DFT results

We ran DFT-r2SCAN on Hf3Co3Ni3In2Ga (Imm2) and found that its D_calc is 11.09 g/cc, its mean distance to the closest neighbouring atom is 2.633 Å, its lattice parameter along the a axis is 4.373 Å, its lattice parameter b is 13.12 Å, its cell parameter along the c axis is 6.199 Å and its mean nearest-neighbour (NN) distance of indium for a coordination number of 8 is 2.712 Å. We ran DFT-r2SCAN on YAu2Ge2 (I4/mmm, tetragonal) and found that its D_calc is 10.55 g/cc, its mean distance to the closest neighbouring atom is 2.655 Å, its lattice parameter along the a axis is 4.332 Å, its cell parameter along the c axis is 10.53 Å and its mean bond length between the Au site and its 4 nearest neighbours is 2.599 Å. We ran DFT-r2SCAN on Mo4N3 (R-3m, rhombohedral) and found that its D_calc is 9.290 g/cc, its mean distance to the closest neighbouring atom is 2.157 Å, its lattice parameter along the a axis is 2.809 Å, its cell parameter along the c axis is 33.42 Å and its average Mo-site bond length (first coordination sphere) is 2.172 Å. When silicon telluride (Si2Te3) (P-31m, trigonal) is calculated with r2SCAN+rVV10, the D_calc is 5.164 g/cc, the mean distance to the closest neighbouring atom is 2.534 Å, the lattice parameter along the a axis is 6.790 Å, the cell parameter along the c axis is 7.070 Å and the mean nearest-neighbour (NN) distance of silicon for a coordination number of 4 is 2.650 Å. Experimentally, Si2Te3 (hexagonal, P-31c) has a density of 4.53 g/cm³ (X-ray). When Al3GaP2As2 (Pmm2) is calculated with DFT-r2SCAN, the D_calc is 3.483 g/cc, the mean distance to the closest neighbouring atom is 2.404 Å, the lattice parameter along the a axis is 3.939 Å, the lattice parameter b is 3.940 Å, the cell parameter along the c axis is 11.13 Å and the mean bond length between the Ga site and its 4 nearest neighbours is 2.413 Å. When Cs2ZrBr3Cl3 (P1) is calculated with DFT-r2SCAN, the D_calc is 3.800 g/cc, the mean distance to the closest neighbouring atom is 2.807 Å, the lattice parameter along the a axis is 6.248 Å, the lattice parameter b is 7.513 Å, the cell parameter along the c axis is 7.525 Å and the mean nearest-neighbour (NN) separation for chlorine is 2.470 Å. When Rb2AuCl (R3m) is calculated with DFT-HSE06, the D_calc is 4.112 g/cc, the mean distance to the closest neighbouring atom is 3.410 Å, the lattice parameter along the a axis is 4.713 Å, the cell parameter along the c axis is 25.40 Å and the mean bond length between the Cl site and its 6 nearest neighbours is 3.378 Å. When LaLuCu2O2Te2 (P4mm) is calculated with DFT-PBEsol, the D_calc is 8.146 g/cc, the mean distance to the closest neighbouring atom is 2.438 Å, the lattice parameter along the a axis is 4.006 Å, the cell parameter along the c axis is 9.248 Å and the mean bond length between the Lu site and its 4 nearest neighbours is 2.222 Å. When pyrite-type nickel disulfide is calculated with DFT-r2SCAN, the D_calc is 4.663 g/cc, the mean distance to the closest neighbouring atom is 2.157 Å, the lattice parameter along the a axis is 5.593 Å and the mean bond length between the Ni site and its 6 nearest neighbours is 2.357 Å. In experiments on it, the density is 4.435 g/cm³ (300 K) and a = 5.688 Å (powder). When ordered MoOBr3.5Cl0.5 (P1, triclinic) is calculated with r2SCAN+D3(BJ), the D_calc is 4.371 g/cc, the mean distance to the closest neighbouring atom is 2.193 Å, the lattice parameter along the a axis is 6.550 Å, the lattice parameter b is 6.593 Å, the cell parameter along the c axis is 7.917 Å and the mean nearest-neighbour (NN) separation for chlorine is 2.305 Å. We ran DFT-r2SCAN on NaCuMgSnSe4 (I-4, tetragonal) and found that its D_calc is 4.249 g/cc, its mean distance to the closest neighbouring atom is 2.525 Å, its lattice parameter along the a axis is 5.923 Å, its cell parameter along the c axis is 12.15 Å and its mean bond length between the Mg site and its 4 nearest neighbours is 2.579 Å. We ran r2SCAN+D3(BJ) on HfTi2S6 (C2/m, monoclinic) and found that its D_calc is 4.256 g/cc, its mean distance to the closest neighbouring atom is 2.428 Å, its lattice parameter along the a axis is 13.01 Å, its lattice parameter b is 3.490 Å, its cell parameter along the c axis is 8.348 Å and its β (conventional cell) is 106.2 deg. We ran DFT-r2SCAN on PtIrNi2Al4 (Pmm2, orthorhombic) and found that its D_calc is 9.867 g/cc, its mean distance to the closest neighbouring atom is 2.496 Å, its lattice parameter along the a axis is 2.932 Å, its lattice parameter b is 4.201 Å, its cell parameter along the c axis is 8.371 Å and its mean bond length between the Pt site and its 14 nearest neighbours is 2.757 Å. We ran DFT-r2SCAN on In3B2NAs4 (R3m) and found that its D_calc is 5.769 g/cc, its mean distance to the closest neighbouring atom is 2.177 Å, its lattice parameter along the a axis is 3.754 Å, its cell parameter along the c axis is 48.10 Å and its average In-site bond length (first coordination sphere) is 2.387 Å. When TaRuAl (P-62m) is calculated with DFT-r2SCAN, the D_calc is 11.03 g/cc, the mean distance to the closest neighbouring atom is 2.631 Å, the lattice parameter along the a axis is 7.266 Å, the cell parameter along the c axis is 3.053 Å and the mean bond length between the Ru site and its 11 nearest neighbours is 2.744 Å. We ran r2SCAN+rVV10 on GeSb4STe6 (P-3m1, trigonal) and found that its D_calc is 6.166 g/cc, its mean distance to the closest neighbouring atom is 2.964 Å, its lattice parameter along the a axis is 4.217 Å, its cell parameter along the c axis is 23.74 Å and its mean bond length between the Sb site and its 6 nearest neighbours is 3.015 Å. When silver aluminum selenide (AgAlSe2) (R-3m, rhombohedral) is calculated with DFT-r2SCAN, the D_calc is 6.059 g/cc, the mean distance to the closest neighbouring atom is 2.654 Å, the lattice parameter along the a axis is 3.717 Å, the cell parameter along the c axis is 20.12 Å and the mean bond length between the Al site and its 6 nearest neighbours is 2.577 Å. In experiments on AgAlSe2 (chalcopyrite, I-42d), the density is 5.07 g/cm³ (X-ray). When NiCu2 (Cmcm, orthorhombic) is calculated with DFT-r2SCAN, the D_calc is 9.300 g/cc, the mean distance to the closest neighbouring atom is 2.470 Å, the lattice parameter along the a axis is 7.481 Å, the lattice parameter b is 4.325 Å, the cell parameter along the c axis is 4.101 Å and the mean bond length between the Ni site and its 12 nearest neighbours is 2.497 Å. When Mo4IrRh3 (I4/mmm, tetragonal) is calculated with DFT-r2SCAN, the D_calc is 12.62 g/cc, the mean distance to the closest neighbouring atom is 2.734 Å, the lattice parameter along the a axis is 5.468 Å, the cell parameter along the c axis is 7.787 Å, the mean nearest-neighbour (NN) distance of iridium for a coordination number of 12 is 2.740 Å and the mean nearest-neighbour (NN) distance of rhodium for a coordination number of 12 is 2.740 Å. We ran DFT-r2SCAN on MoCu2Al (P2/m, monoclinic) and found that its D_calc is 7.650 g/cc, its mean distance to the closest neighbouring atom is 2.566 Å, its lattice parameter along the a axis is 4.746 Å, its lattice parameter b is 2.566 Å, its cell parameter along the c axis is 4.783 Å and its β (conventional cell) is 111.3 deg. We ran DFT-r2SCAN on NaAu3TiTe4 (P-43m, cubic) and found that its D_calc is 7.137 g/cc, its mean distance to the closest neighbouring atom is 2.720 Å, its lattice parameter along the a axis is 6.485 Å and its mean bond length between the Ti site and its 4 nearest neighbours is 2.647 Å. When BaAgCl6 (R-3m, rhombohedral) is calculated with DFT-PBEsol, the D_calc is 3.786 g/cc, the mean distance to the closest neighbouring atom is 2.527 Å, the lattice parameter along the a axis is 9.473 Å, the cell parameter along the c axis is 7.752 Å and the average Cl-site bond length (first coordination sphere) is 2.445 Å. When Ba2Ru2RhAuB4 (C222, orthorhombic) is calculated with DFT-r2SCAN, the D_calc is 7.605 g/cc, the mean distance to the closest neighbouring atom is 2.348 Å, the lattice parameter along the a axis is 5.560 Å, the lattice parameter b is 11.58 Å, the cell parameter along the c axis is 5.560 Å and the mean bond length between the Ru site and its 4 nearest neighbours is 2.134 Å. We ran DFT-r2SCAN on LaBiSc2O6 (Imm2) and found that its D_calc is 6.677 g/cc, its mean distance to the closest neighbouring atom is 2.128 Å, its lattice parameter along the a axis is 5.695 Å, its lattice parameter b is 8.069 Å, its cell parameter along the c axis is 5.778 Å and its mean bond length between the Sc site and its 6 nearest neighbours is 2.099 Å. When pyrochlore lutetium titanate (Fd-3m, cubic) (-0.5% uniaxial strain along [001]) is calculated with DFT-r2SCAN, the D_calc is 7.428 g/cc, the mean distance to the closest neighbouring atom is 2.006 Å, the shortest Ti nearest-neighbour distance is 1.947 Å, the maximum first-shell bond length around titanium is 1.949 Å and the average Poisson strain is 0.125 %. Measurements on unstrained Lu2Ti2O7 (Fd-3m) find a density of 7290 kg/m³, or 7.29 g/cm³. When W3Te5O (Cm, monoclinic) is calculated with r2SCAN+rVV10, the D_calc is 9.166 g/cc, the mean distance to the closest neighbouring atom is 2.429 Å, the lattice parameter along the a axis is 5.901 Å, the lattice parameter b is 10.21 Å, the cell parameter along the c axis is 7.454 Å and the β (conventional cell) is 103.4 deg. When Ti3VC2Si2 (Pm, monoclinic) is calculated with DFT-r2SCAN, the D_calc is 4.522 g/cc, the mean distance to the closest neighbouring atom is 2.177 Å, the lattice parameter along the a axis is 5.240 Å, the lattice parameter b is 3.051 Å, the cell parameter along the c axis is 6.528 Å and the β (conventional cell) is 104.9 deg. We ran DFT-r2SCAN on MgScCuTe3 (P21/m, monoclinic) and found that its D_calc is 5.563 g/cc, its mean distance to the closest neighbouring atom is 2.789 Å, its lattice parameter along the a axis is 8.028 Å, its lattice parameter b is 4.037 Å, its cell parameter along the c axis is 9.702 Å and its β (conventional cell) is 101.8 deg. When RbMgCuSe2 (Cmme, orthorhombic) is calculated with DFT-r2SCAN, the D_calc is 4.045 g/cc, the mean distance to the closest neighbouring atom is 2.586 Å, the lattice parameter along the a axis is 6.414 Å, the lattice parameter b is 14.38 Å, the cell parameter along the c axis is 5.899 Å and the mean bond length between the Rb site and its 6 nearest neighbours is 3.654 Å. When SnAsS3 (R-3, rhombohedral) is calculated with r2SCAN+rVV10, the D_calc is 3.776 g/cc, the mean distance to the closest neighbouring atom is 2.309 Å, the lattice parameter along the a axis is 6.700 Å, the cell parameter along the c axis is 19.67 Å and the mean nearest-neighbour (NN) distance of arsenic for a coordination number of 4 is 2.234 Å. When TaW2Ti (Pm) is calculated with DFT-r2SCAN, the D_calc is 15.04 g/cc, the mean distance to the closest neighbouring atom is 2.738 Å, the lattice parameter along the a axis is 2.792 Å, the lattice parameter b is 4.531 Å, the cell parameter along the c axis is 5.294 Å and the β (conventional cell) is 100.6 deg. When La2H2ClI3 (P3m1, trigonal) is calculated with HSE06+D3, the D_calc is 5.048 g/cc, the mean distance to the closest neighbouring atom is 2.784 Å, the lattice parameter along the a axis is 4.167 Å, the cell parameter along the c axis is 15.23 Å and the mean bond length between the La site and its 3 nearest neighbours is 2.406 Å.